HfCrCN (space group P3m1, no. 156) / DFT (PBEsol) (remark: not the ground state) / density: 10.07 g/cm³ / mean distance to the nearest neighbour: 2.137 Å / lattice constant a: 3.027 Å / lattice constant c: 5.331 Å / mean distance from Hf to its 6 nearest neighbours: 2.265 Å
WMoS2Te2 (space group P3m1, no. 156) / PBE+D3(BJ) / density: 8.152 g/cm³ / mean distance to the nearest neighbour: 2.519 Å / lattice constant a: 3.318 Å / lattice constant c: 12.80 Å / mean distance from Te to its 3 nearest neighbours: 2.716 Å
ordered Al0.5Ga0.5P (space group P-4m2, no. 115), 4 + 4 superlattice / DFT (PBE) / density: 3.152 g/cm³ / mean distance to the nearest neighbour: 2.384 Å / lattice constant a: 3.898 Å / lattice constant c: 22.00 Å / mean distance from Ga to its 4 nearest neighbours: 2.387 Å / mean distance from Al to its 4 nearest neighbours: 2.384 Å
TaV (space group Cmmm, no. 65), 3 + 3 superlattice / DFT (PBE) / density: 12.05 g/cm³ / mean distance to the nearest neighbour: 2.607 Å / lattice constant a: 3.211 Å / lattice constant b: 4.584 Å / lattice constant c: 13.02 Å / mean distance from V to its 8 nearest neighbours: 2.676 Å
EuSrAgAuAs2 (space group P3m1, no. 156), 1 + 1 superlattice / DFT (PBEsol) / density: 8.256 g/cm³ / mean distance to the nearest neighbour: 2.799 Å / lattice constant a: 4.452 Å / lattice constant c: 8.136 Å / mean distance from Ag to its 3 nearest neighbours: 2.570 Å / mean distance from Au to its 3 nearest neighbours: 2.571 Å
Mg2Pt2TlHgSi2 (space group P3m1), 2 + 2 superlattice / DFT (PBE) / density: 8.967 g/cm³ / mean distance to the nearest neighbour: 2.675 Å / lattice constant a: 4.198 Å / lattice constant c: 21.83 Å / mean distance from Hg to its 11 nearest neighbours: 2.960 Å / mean distance from Tl to its 11 nearest neighbours: 3.434 Å
TiTaN2 (space group P-6m2, no. 187) / DFT (PBE) / density: 10.44 g/cm³ / mean distance to the nearest neighbour: 2.170 Å / lattice constant a: 2.965 Å / lattice constant c: 5.369 Å / mean distance from Ti to its 6 nearest neighbours: 2.165 Å
Ti2CoRuPt2Cu2 (space group Pmmm, no. 47), 1 + 1 superlattice / DFT (PBEsol) / density: 12.25 g/cm³ / mean distance to the nearest neighbour: 2.579 Å / lattice constant a: 3.546 Å / lattice constant b: 3.746 Å / lattice constant c: 7.890 Å / mean distance from Co to its 12 nearest neighbours: 2.620 Å
CuRuRhNiAl4 (space group Pmm2, no. 25), 1 + 1 superlattice / r2SCAN meta-GGA / density: 7.028 g/cm³ / mean distance to the nearest neighbour: 2.530 Å / lattice constant a: 2.990 Å / lattice constant b: 4.140 Å / lattice constant c: 8.285 Å / mean distance from Ru to its 8 nearest neighbours: 2.547 Å
BeFeNiSi (space group F-43m, no. 216) / DFT (PBEsol) / density: 6.585 g/cm³ / mean distance to the nearest neighbour: 2.316 Å / lattice constant a: 5.348 Å / mean distance from Ni to its 8 nearest neighbours: 2.316 Å
Sn4SSeTe2 (space group Pm, no. 6) / r²SCAN+rVV10 / density: 5.967 g/cm³ / mean distance to the nearest neighbour: 2.802 Å / lattice constant a: 4.725 Å / lattice constant b: 4.226 Å / lattice constant c: 11.72 Å / β of the conventional cell: 90.36 °
CsKSn2I6 (space group P4/mmm), 1 + 1 superlattice / DFT (PBE) / density: 3.917 g/cm³ / mean distance to the nearest neighbour: 3.393 Å / lattice constant a: 6.284 Å / lattice constant c: 12.57 Å / mean distance from Cs to its 12 nearest neighbours: 4.487 Å / mean distance from K to its 12 nearest neighbours: 4.400 Å
RuIr (space group P4/mmm, no. 123), 3 + 3 superlattice / DFT (PBE) / density: 17.20 g/cm³ / mean distance to the nearest neighbour: 2.703 Å / lattice constant a: 2.714 Å / lattice constant c: 11.53 Å / mean distance from Ir to its 12 nearest neighbours: 2.726 Å / mean distance from Ru to its 12 nearest neighbours: 2.705 Å
K2AgP (space group Cmcm) / r2SCAN meta-GGA / density: 3.206 g/cm³ / mean distance to the nearest neighbour: 2.894 Å / lattice constant a: 9.823 Å / lattice constant b: 7.712 Å / lattice constant c: 5.936 Å / mean distance from P to its 2 nearest neighbours: 2.443 Å [experimental value: a = 9.813, b = 7.694, c = 5.964 Å (diffraction, on the paper's own axes)]
HfZrSSeTe2 (space group P3m1, no. 156), 1 + 1 superlattice / PBE+D3(BJ) / density: 6.789 g/cm³ / mean distance to the nearest neighbour: 2.699 Å / lattice constant a: 3.781 Å / lattice constant c: 12.56 Å / mean distance from Hf to its 3 nearest neighbours: 2.654 Å / mean distance from Zr to its 3 nearest neighbours: 2.546 Å
WVSeSTe2 (space group P3m1, no. 156), 1 + 1 superlattice / PBE+D3(BJ) / density: 7.988 g/cm³ / mean distance to the nearest neighbour: 2.531 Å / lattice constant a: 3.357 Å / lattice constant c: 12.80 Å / mean distance from S to its 3 nearest neighbours: 2.429 Å / mean distance from Se to its 3 nearest neighbours: 2.462 Å
AgGaTe2 (space group P3m1) / DFT (PBEsol) / density: 5.923 g/cm³ / mean distance to the nearest neighbour: 2.638 Å / lattice constant a: 4.414 Å / lattice constant c: 7.191 Å / mean distance from Ga to its 4 nearest neighbours: 2.716 Å [experimental value: AgGaTe2 (chalcopyrite, I-42d): density = 6.05 g/cm³ (X-ray)]
LaPd2GaSb (space group Pma2, no. 28), 2 + 2 superlattice / DFT (PBE) / density: 8.345 g/cm³ / mean distance to the nearest neighbour: 2.716 Å / lattice constant a: 6.506 Å / lattice constant b: 10.31 Å / lattice constant c: 6.443 Å / mean distance from Sb to its 4 nearest neighbours: 2.700 Å
ordered Mg0.5Cd0.5S (space group I-42d, no. 122) / DFT (PBEsol) / density: 3.533 g/cm³ / mean distance to the nearest neighbour: 2.464 Å / lattice constant a: 5.727 Å / lattice constant c: 11.51 Å / mean distance from S to its 4 nearest neighbours: 2.485 Å
Ti2FeNiSn2 (space group P-4m2, no. 115), 1 + 1 superlattice / DFT (PBE) / density: 6.918 g/cm³ / mean distance to the nearest neighbour: 2.584 Å / lattice constant a: 4.237 Å / lattice constant c: 5.986 Å / mean distance from Fe to its 8 nearest neighbours: 2.590 Å / mean distance from Ni to its 8 nearest neighbours: 2.597 Å
Zr2TaTiSi4 (space group Pm, no. 6), 1 + 1 superlattice / DFT (PBEsol) / density: 6.793 g/cm³ / mean distance to the nearest neighbour: 2.529 Å / lattice constant a: 5.139 Å / lattice constant b: 3.723 Å / lattice constant c: 6.691 Å / β of the conventional cell: 90.05 °
CuAu-ordered Ga2AsP (space group P-4m2), 1 + 1 superlattice / DFT (PBE) / density: 4.580 g/cm³ / mean distance to the nearest neighbour: 2.421 Å / lattice constant a: 3.976 Å / lattice constant c: 5.627 Å / mean distance from P to its 4 nearest neighbours: 2.406 Å / mean distance from As to its 4 nearest neighbours: 2.466 Å
ordered In0.5Ga0.5Se (space group Pmn21, no. 31) / DFT (PBEsol) / density: 6.037 g/cm³ / mean distance to the nearest neighbour: 2.560 Å / lattice constant a: 3.981 Å / lattice constant b: 10.60 Å / lattice constant c: 4.463 Å / mean distance from Se to its 3 nearest neighbours: 2.595 Å
TaVNb2N4 (space group Pmm2), 1 + 1 superlattice / DFT-LDA / density: 9.895 g/cm³ / mean distance to the nearest neighbour: 2.141 Å / lattice constant a: 2.874 Å / lattice constant b: 5.581 Å / lattice constant c: 4.957 Å / mean distance from Ta to its 6 nearest neighbours: 2.150 Å